Simulation summary

Task: estimate the r2SCAN+rVV10 result for rucklidgeite (PbBi2Te4) in R-3m.
Answer: ρ_calc 7.78 g/cm³, energy relative to the most stable decomposition products -2 meV/atom and cohesive energy per atom 2.94 eV per atom
In the lab, it shows a density of 7.92 g/cm³ (trigonal).

Task: estimate the r2SCAN+rVV10 result for the (11-20) surface of ZnBeSe2 in R3m.
Answer: surface energy γ 0.54 J/m2

Task: estimate the DFT-r2SCAN result for In3Li2Sn3 in P-3m1, #164.
Answer: ρ_calc 5.32 g/cm³, energy relative to the most stable decomposition products 17 meV/atom, cohesive energy per atom 2.71 eV per atom and density of states at the Fermi level 0.28 per eV per atom

Task: estimate the r2SCAN+rVV10 result for the (11-20) surface of LaBi2Te4I in P3m1.
Answer: surface energy γ 0.56 J/m2

Task: estimate the DFT-r2SCAN result for the (110) surface plane of half-Heusler GeIrTa.
Answer: surface energy γ 2.60 J/m2

Q: What does r2SCAN+rVV10 give for BiCa3Te2 in P-3m1, #164?
A: The Drude plasma frequency for E ∥ b is 3.11 eV, the unscreened plasma frequency along c is 0.14 eV and the ωp (maximum over directions) is 3.11 eV.

Task: estimate the DFT-r2SCAN result for Co5Fe11 in P4/mmm, #123.
Answer: ρ_calc 8.25 g/cm³, energy relative to the most stable decomposition products 4 meV/atom, cohesive energy per atom 4.84 eV per atom and density of states at the Fermi level 0.39 per eV per atom

Task: estimate the r2SCAN+U result for Cu2TiTa3O11 in Cc (temperature: 300).
Answer: r2SCAN+U BTE 4ph share of heat-carrying phonon scattering at room temperature 11.5 % and Λ50 (r2SCAN+U phonon BTE, 300 K) 11.4 nm

Q: What does PBEsol, with HSE06's band energies give for AlGaIn2Te4 in P3m1, #156 (carriers: holes)?
A: The full-matrix-element hole mobility along the axis where it is largest is 290 cm² V⁻¹ s⁻¹, the μh ⊥ c (tetragonal, trigonal or hexagonal) is 97 cm² V⁻¹ s⁻¹, the μh along c (tetragonal, trigonal or hexagonal) is 290 cm² V⁻¹ s⁻¹, the hole mobility weighted by the density-of-states effective mass to the power 3/2 is 52 cm² V⁻¹ s⁻¹, the momentum scattering time of holes is 32 fs and the absolute value of the Seebeck coefficient S at p = 10¹⁸ cm⁻³ (p-type, same model) is 360 uV/K.

Q: What does Boltzmann equation in r2SCAN+U give for Na2NiO4Sn in C2/m, #12 (temperature: 300)?
A: The mean relative phonon linewidth at room temperature (r2SCAN+U) is 1.6 %.

Q: What does r2SCAN+rVV10 give for S10Se5Si4Sn8Te in P1, #1?
A: The compression modulus is 19 GPa.

Task: estimate the QSGW with the vertex result for chalcopyrite MgSiAs2 in I-42d.
Answer: quasiparticle band gap from QSGW including vertex corrections 2.23 eV and minimum direct band gap from QSGW with vertex corrections 2.23 eV
Experimentally, MgSiAs2 (I-42d) has a band gap of 1.83 eV.

Task: estimate the DFT-r2SCAN result for Y4ZrRuRhN in I4mm.
Answer: ρ_calc 6.70 g/cm³, energy relative to the most stable decomposition products 179 meV/atom, cohesive energy per atom 5.59 eV per atom and density of states at the Fermi level 0.44 per eV per atom

Task: estimate the DFT-r2SCAN result for CaCs2F6Sn in Fm-3m, #225.
Answer: ¹¹⁹Sn Mössbauer quadrupole splitting ΔEQ 0.00 mm/s

Task: estimate the DFT-r2SCAN result for GeS2Sn in R3m, #160.
Answer: ρ_calc 3.85 g/cm³, energy relative to the most stable decomposition products 125 meV/atom and cohesive energy per atom 3.54 eV per atom

Q: What does DFT-r2SCAN give for the (001) surface of K2NiF4-type Ba2RuO4 in I4/mmm?
A: The surface energy γ is 0.47 J/m2.

Q: What does AMSET without the carriers' screening of phonons (r2SCAN's bands fitted to HSE06's, with spin-orbit coupling) give for AuCdCuSiTe4 in I-4, #82 (temperature: 600, bands: hse06, carriers: electrons, doping: 19)?
A: The polar optical phonon scattering rate of electrons in the pure crystal at 600 K is 33.1 per ps and the S (AMSET, ne = 10¹⁹ cm⁻³, T = 600 K) is -200 uV/K.

Task: estimate the DFT-r2SCAN result for C4Nb3Ta in Cmmm, #65.
Answer: r2SCAN electron-phonon resistivity at room temperature in the lowest-resistivity direction 23.26 μΩ·cm, r2SCAN electrical resistivity anisotropy ratio (max/min) 1.10, ρph(77 K) from Ziman's formula with r2SCAN 3.20 μΩ·cm, r2SCAN relative temperature coefficient of the electron-phonon resistivity, d(ln ρ)/dT, at room temperature 0.401 % per K, Drude mean free time of electrons at room temperature from the r2SCAN functional 4.0 fs and plasma energy ħω_p (r2SCAN) 7.08 eV

Task: estimate the DFT-r2SCAN result for Ag2CdGeO4 in I-4.
Answer: ρ_calc 6.93 g/cm³, energy relative to the most stable decomposition products 72 meV/atom, cohesive energy per atom 3.77 eV per atom and density of states at the Fermi level 0.02 per eV per atom

Q: What does vdW-DF-cx give for Br2OTa in C2/m, #12?
A: The magnetization M is 0.00 μB per atom.

Task: estimate the DFT-r2SCAN result for the (0001) surface plane of C5Ti8 in R-3m, #166.
Answer: surface energy γ 2.59 J/m2

Task: estimate the DFT-r2SCAN result for BLaPd2Pt in P4mm, #99.
Answer: heat of formation -0.81 eV per atom

Q: What does DFT-r2SCAN give for Mo2Si in I4/mcm, #140?
A: The V/N is 14.5 Å³ per atom.

Q: What does DFT-r2SCAN give for CaAlSiO4F in C2/c?
A: The heat of formation is -3.44 eV per atom.
In experiments on CaAlSiO4F (C2/c), the formation enthalpy is -2733 kJ/mol (298.15 K, thermodynamic retrieval using the calorimetric entropy).